Simulation summary

Calculations on Sr2Bi2O2S3 (C2/m) with HSE06 hybrid DFT yield a theoretical least direct gap of 2.16 eV.
With r2SCAN meta-GGA, we obtain for yttrium indium oxide (Pnma) a shear modulus of 63 GPa and a Young's modulus of 169 GPa.
Calculations on MnPt2 (I41/amd) with r2SCAN meta-GGA yield a mean ε2 of the transitions between bands from 800 to 2500 nm of 57.2, a mean absorption of a small sphere in water from 700 to 1350 nm of 3.5 μm² per μm³ and a mean absorption of a small sphere in water from 400 to 700 nm of 11.2 μm² per μm³.
With HSE06 hybrid DFT, we obtain for HfSnO4 (P2/c) a volume of 12.1 Å³ per atom.
With r2SCAN meta-GGA, we obtain for CaLaGe2 (Amm2) a ratio of the second-greatest to the greatest of the three principal plasma energies of 0.59, a share of sunlight that a flat surface absorbs of 55 %, a transmittance of daylight through a film 10 nm thick of 30 %, a plasmonic quality −ε1/ε2 at 633 nm of 0.00, a reflectance at 633 nm of 41 % and a contrast of the reflectance between polarisations at 633 nm of 12 points.
Calculations on Cr5Ga (Cmmm) with r2SCAN meta-GGA yield a bulk modulus of 111 GPa.
With r2SCAN meta-GGA, we obtain for the Cd3BeSe4 (103) surface (I-42m) a surface energy of 0.54 J/m².
Calculations on Tb3Co2Ge4 (C2/m) with r2SCAN meta-GGA yield a formation energy of -0.74 eV per atom.
Calculations on the Mn3Co4Si (101) surface (I4/mmm) with r2SCAN meta-GGA yield a surface energy of 2.68 J/m².
Calculations on the MnCo2Ga3 (111) surface (P4/mmm) with r2SCAN meta-GGA yield a work function of 4.50 eV.
With r²SCAN+rVV10, we obtain for LaFeSi (P4/nmm) a volume of 20.3 Å³ per atom.
With r2SCAN meta-GGA, we obtain for Mn4PdS8 (C2/m) a net magnetic moment of 0.00 μB per atom.
In the lab, NaSbTe2 (alloy, Fm-3m) shows a band gap of 0.47 eV. Calculations on NaSbTe2 (R-3m) with HSE06 hybrid DFT yield a theoretical least direct gap of 1.47 eV and a theoretical band gap with spin-orbit coupling of 0.96 eV.
Calculations on TiW2 (Fmmm) with r2SCAN meta-GGA yield a shear modulus of 86 GPa and a Young's modulus of 230 GPa.
Calculations on the Sr3CdIrO6 (11-20) surface (R-3c) with r2SCAN meta-GGA yield an ionization potential of 2.35 eV.
Calculations on CaY4Si3O13 (P63) with Boltzmann equation in r²SCAN yield a share of the lattice thermal conductivity that is tunnelling between modes at 300 K by the Boltzmann equation in r2SCAN of 46.81 %, a ratio of the best direction's lattice thermal conductivity to the worst's at 300 K by the Boltzmann equation in r2SCAN of 1.23, a lattice thermal conductivity in its worst direction at 300 K by the Boltzmann equation in r2SCAN of 1.44 W/(m K), a mean width of the phonons, as a share of their frequency, at 300 K by the Boltzmann equation in r2SCAN of 3.75 % and a mean lattice thermal conductivity in r2SCAN at 300 K of 1.55 W/(m K).
With DD-r²SCANH with spin-orbit coupling, we obtain for K2Ba2O3 (R-3m) an excess of the least direct gap over the band gap by DD-r2SCANH of 0.39 eV.
With HSE06+D3, we obtain for Ag2SiTeS2 (Cmc21) a theoretical band gap of 2.34 eV.
Calculations on sodium manganese silicate (Pc) with r²SCAN, with HSE06's ε∞ yield a highest vibration at Γ, with the longitudinal shift of 985 cm⁻¹.
Calculations on Sn2SeS (P21/c) with HSE06 hybrid DFT yield a theoretical least direct gap of 1.39 eV.
Calculations on Pd2Te (Pnma) with r2SCAN meta-GGA yield a net magnetic moment of 0.00 μB per atom.
Calculations on the W5Si3-type pentavanadium trisilicide (100) surface with r2SCAN meta-GGA yield a surface energy of 2.75 J/m².
With Boltzmann equation in PET-MAD, on a structure that the potential relaxed and DFT didn't, we obtain for CdGa4As4Se (R3m) (temperature: 300) a share of the lattice thermal conductivity that is tunnelling between modes at 300 K by the Boltzmann equation in a learned potential of 1.23 %, a share of the heat-carrying phonons' scattering that is by four-phonon collisions at 300 K by the Boltzmann equation in a learned potential of 14.2 %, a free path beyond which half of the heat is carried at 300 K by the Boltzmann equation in a learned potential of 60.9 nm, a lattice thermal conductivity along a at 300 K by the Boltzmann equation in a learned potential of 13.94 W/(m K), a lattice thermal conductivity along b at 300 K by the Boltzmann equation in a learned potential of 13.94 W/(m K) and a lattice thermal conductivity along c at 300 K by the Boltzmann equation in a learned potential of 5.77 W/(m K).
With r²SCAN, harmonic, we obtain for LiSbTeO6 (P-31c) (element: Li) a lowest optical phonon at Γ (negative if imaginary) by r2SCAN of 34 cm⁻¹, a highest phonon at Γ without the LO shift by r2SCAN of 698 cm⁻¹, a lowest phonon among the waves that double the cell (negative if imaginary) by r2SCAN of 24 cm⁻¹, a most imaginary phonon (negative, or 0 if there is none) by r2SCAN of 0 cm⁻¹, a top of the phonon spectrum by r2SCAN of 732 cm⁻¹ and a mean phonon frequency by r2SCAN of 396 cm⁻¹.